## ordered PtGe0.5Si0.5 (space group No. 11)
PBEsol results
unit cell dimension a: 5.651 Å
lattice constant b: 3.650 Å
c-axis length: 6.032 Å

## ordered Cd0.5Hg0.5Se0.5Te0.5 (space group No. 156), Ga_Cd defect, site fraction 1/9
PBEsol results
unit cell dimension a: 4.470 Å
c-axis length: 7.259 Å
mean distance between the dopant and its 4 nearest neighbours: 2.595 Å
relative change in volume per atom: -0.270 %

## 4H-germanium
PBE results
unit cell dimension a: 4.073 Å
c-axis length: 13.34 Å
experiment: a = 3.99, c = 13.107 Å (4-layer polytype, powder X-ray diffraction refinement)

## ordered Sn0.5Ge0.25Si0.25O2 (space group No. 47)
PBE results
unit cell dimension a: 3.035 Å
lattice constant b: 6.424 Å
c-axis length: 6.579 Å

## lithium titanium oxide LiTiO2 (space group No. 123), H_O defect (next to 4 Li and 2 Ti), site fraction 1/16
PBE results
unit cell dimension a: 2.965 Å
c-axis length: 4.010 Å
mean distance between the dopant and its 6 nearest neighbours: 2.159 Å
relative change in volume per atom: 0.518 %

## ScInAl2O6 (space group R3), Pb substituting for Al (site 1 of 2), 1 in 8
PBEsol results
unit cell dimension a: 5.187 Å
c-axis length: 13.65 Å
mean distance between the dopant and its 6 nearest neighbours: 2.264 Å
relative change in volume per atom: 6.132 %

## ordered In0.5Ga0.5P0.5Sb0.5 (space group No. 25), Te_Sb defect, x_Te = 25%
PBE results
unit cell dimension a: 4.303 Å
lattice constant b: 4.326 Å
c-axis length: 6.152 Å
mean distance between the dopant and its 4 nearest neighbours: 2.848 Å
relative change in volume per atom: 1.876 %

## BaLaBi intermetallic (space group No. 44)
PBE results
unit cell dimension a: 4.933 Å
lattice constant b: 5.168 Å
c-axis length: 18.57 Å
D_calc: 6.808 g/cc
mean distance to the closest neighbouring atom: 3.490 Å
minimum interatomic distance: 3.451 Å

## MgZnO2 (space group P3m1), La substituting for Mg (site 2 of 2), 25% La
PBE results
unit cell dimension a: 3.349 Å
c-axis length: 10.95 Å
mean distance between the dopant and its 4 nearest neighbours: 2.375 Å
relative change in volume per atom: 8.415 %

## TiSnS2Te2 (space group No. 156), Sb_Sn defect, site fraction 1/4
r2SCAN+D3(BJ) results
unit cell dimension a: 3.737 Å
c-axis length: 12.77 Å
mean distance between the dopant and its 3 nearest neighbours: 2.711 Å
relative change in volume per atom: 0.220 %

## ordered In0.5Al0.5N (space group No. 160)
PBE results
unit cell dimension a: 3.331 Å
c-axis length: 16.57 Å
D_calc: 5.314 g/cc
mean distance to the closest neighbouring atom: 1.967 Å
minimum interatomic distance: 1.874 Å

## indium nitride, Sn_In defect, x_Sn = 12.5%
PBE results
unit cell dimension a: 3.575 Å
c-axis length: 5.814 Å
mean distance between the dopant and its 4 nearest neighbours: 2.130 Å
relative change in volume per atom: 0.758 %

## copper cobalt titanium oxide CuCoTiO4 (space group No. 74)
PBEsol results
unit cell dimension a: 5.800 Å
lattice constant b: 5.915 Å
c-axis length: 8.040 Å

## NiMg intermetallic (space group No. 221)
PBEsol results
unit cell dimension a: 3.009 Å

## Fe3SSe2 (space group No. 156)
PBE+D3(BJ) results
unit cell dimension a: 3.622 Å
c-axis length: 18.11 Å
D_calc: 5.773 g/cc
mean distance to the closest neighbouring atom: 2.239 Å
average interlayer distance d: 9.054 Å

## ordered CdSe0.5Te0.5 (space group No. 160), Sb_Se defect, site fraction 1/7
PBE results
unit cell dimension a: 4.551 Å
c-axis length: 22.29 Å
mean distance between the dopant and its 4 nearest neighbours: 2.791 Å
relative change in volume per atom: 1.118 %